Computed values

Task: estimate the PBEsol result for InSc3O6 [R3].
Answer: mean atomic volume 11.9 A^3/atom

Task: estimate the PBE result for the (010) surface of HfTiSi4 [Amm2] (3.6 Å film).
Answer: N(E) within ~0.2 eV of E$_{F}$ 0.904 states/eV per atom

Q: What does HSE06@PBE give for a (110) slab of Na2 P1 S3 [#12] (16.7 Å film)?
A: The electron affinity χ is 1.77 eV.

Q: What does PET-OMat-S (machine-learned potential) give for a (0001) slab of C40 tantalum disilicide [#180] (4.4 Å film)?
A: The surface energy is 1.96 J/m^2.

Task: estimate the LDA result for a 2D slab of tungsten disulphide (WS$_{2}$) [#194] (4 layers).
Answer: ionization potential 5.30 eV
Measurements on WS2 (R3m) find an ionisation energy of 5.74 eV (film, 1 layer).

Task: estimate the r²SCAN result for a (110) slab of fluorite-type titanium dihydride (7.7 Å film).
Answer: work function 3.11 eV

Q: What does PBE give for Nb6 Pb1 Si1 [#200]?
A: The mean atomic volume is 18.1 A^3/atom.

Task: estimate the PBE result for TaMoN [P4/nmm].
Answer: a 3.095 angstrom, cell parameter along the c axis 7.835 angstrom, density 12.87 g/cm³, average nearest-neighbor distance 2.192 angstrom and shortest interatomic distance 2.183 angstrom
As measured, it has a = 3.081, c = 7.8 Å (diffraction).

Q: What does WC give for Cu1 Fe2 N1 Pd1 [#123]?
A: The net spin moment is 1.09 μB per atom.

Task: estimate the revPBE result for a (11-20) slab of Ge3 Si1 [#156] (6.0 Å film, hydrogen-capped).
Answer: electron affinity χ 2.87 eV

Q: What does PBEsol give for Li1 S4 Ti2 [#227] (remark: doubtful)?
A: The N(E) within ~0.4 eV of E$_{F}$ is 0.483 states/eV per atom.

Task: estimate the PET-OMAD-S (machine-learned potential) result for Ta3Nb3PN5 [C2].
Answer: S-wave velocity of the polycrystalline material 3.931 km/s and Debye temperature from elastic wave velocities 575.0 K